GeSiO4 (C2) (+3% uniaxial strain along [001]) was studied in GLLB-SC (remark: doubtful), where its hole mass (harmonic mean over directions) equals 3.665 m_e.
Within PET-OMat-S (machine-learned potential), AuCu2Sn3 (P-3m1) is found to have a lowest optical phonon at the zone centre (negative if imaginary) of 33.66 cm⁻¹.
Within rVV10, ordered AlTe0.25Se0.25S0.5 (P3m1) (with the lattice vectors of Ga4TeSeS2) is found to have a bulk modulus of 34 GPa.
Experiment gives PtGe (Pnma) a = 5.75, b = 3.72, c = 6.11 Å (powder, X-ray diffraction, on the paper's own axes). Within LDA, orthorhombic PtGe is found to have a lattice constant a of 5.714 Å, a lattice constant b of 3.682 Å, a lattice constant c of 6.058 Å, a density of 13.95 g/cm³, a mean distance to the nearest neighbour of 2.475 Å and a shortest distance from Ge to its first shell of neighbours of 2.475 Å.